We ran DFT (r2SCAN) on Mn2IrCoGe2 [P-6m2] and found that its net magnetization is 1.34 μB per atom.
When a 2D form of TiVSe2Te2 (under an in-plane biaxial strain of +2%) is calculated with DFT (PBE), the net magnetization is 0.22 μB per atom.
When Ru3Ir2Co [C2/m] (+1% biaxial strain in the (100) plane, other dimensions held) is calculated with DFT (LDA), the net magnetization is 0.00 μB per atom.
When GdLaRu4Si4 [Cmmm] (-0.5% (010) biaxial strain) is calculated with DFT (PBEsol), the net magnetization is 0.71 μB per atom.
When Ir5CoAl6 [Cmmm] (uniaxial strain ε = -2% along [100]) is calculated with DFT (PBE), the net magnetization is 0.05 μB per atom.
We ran WC on NbCo2Ni [P4/mmm] and found that its net magnetization is 0.18 μB per atom.
We ran DFT (PBE) on Co2NiSn2S2 [C2/m] (-0.75% (001) biaxial strain) and found that its net magnetization is 0.21 μB per atom.
We ran DFT (PBEsol) on Co2Ni3Cu2 [Cm] (uniaxial strain ∥ [001]: +1.6%, transverse dimensions constant) and found that its net magnetization is 0.69 μB per atom.
In experiments on Fe0.25Co0.25Ni0.25Pt0.25 (alloy, Fm-3m), the saturation moment per atom is 1.456 μB (50 K, isothermal magnetization curve). When FeCoPtNi [Pmm2] is calculated with DFT (PBEsol), the net magnetization is 1.36 μB per atom.
When MnFePt6 [P4/mmm] (+1% (100) biaxial strain) is calculated with DFT (PBEsol), the net magnetization is 1.08 μB per atom.
When LuTiNi11 [Imm2] is calculated with DFT (PBE), the net magnetization is 0.13 μB per atom.
In experiments on CoFe (Pm-3m), the saturation moment per atom is 2.4 μB (nearly complete atomic order). When CoFe [R-3m] (atoms initially in the CuPt-type arrangement) is calculated with DFT (r2SCAN), the net magnetization is 2.28 μB per atom.
We ran DFT (r2SCAN) on TiVO3 [R3c] (+2% (10-10) biaxial strain) and found that its net magnetization is 0.00 μB per atom.
When a 2D form of ordered FeSe0.5Te0.5 is calculated with DFT (r2SCAN), the net magnetization is 1.66 μB per atom.
We ran PBE+U on La4MnFeO8 [Cmmm] and found that its net magnetization is 0.07 μB per atom.
We ran DFT (r2SCAN) on Cs2MnSe2O6 [R-3m] and found that its net magnetization is 0.00 μB per atom.